When CaCrF<sub>5</sub> (#15) is calculated with r2SCAN+U, the mean atomic volume is 14.1 Å^3/atom. In experiments on it, the volume is 14.11 Å³/atom (diffraction).